First-principles data

| formula | space group | system | method | volume [Å³/atom] | lab value |
|---|---|---|---|---|---|
| LaLuAl2O6 | R32 | - | SevenNet-l3i5 (machine-learned potential) | 10.6 | - |
| hexagonal intermetallic Ti3Al | P63/mmc | -2.4% biaxial strain in the (10-10) plane | hybrid DFT (HSE06) | 16.0 | unstrained Ti3Al (P63/mmc): volume 16.72 Å³/atom (300 K, diffraction) |
| triclinic C17H15NO4 | P1 | at 1.5 GPa | PET-OMat-S+D3(BJ) (machine-learned potential) | 8.5 | C17H15NO4 (P1) at ambient pressure: volume 10.02 Å³/atom (293 K, diffraction) |
| rhombohedral Pt2Ge3Se5 | R-3m | at 12 GPa | hybrid DFT (HSE06) | 17.6 | - |